Simulation summary

Within RS-DDH, α-nickel molybdate is found to have a computed largest energy gap near the Fermi level of 3.676 eV, a computed HOMO-LUMO gap of 3.676 eV and a highest spin magnetic moment among all atomic sites of 1.706 Bohr magnetons. Experiment gives it an optical gap of 2.81 eV (powder, UV-Vis diffuse reflectance) and an ordered moment of 1.62 μB (for Ni, 1.5 K, neutron powder diffraction).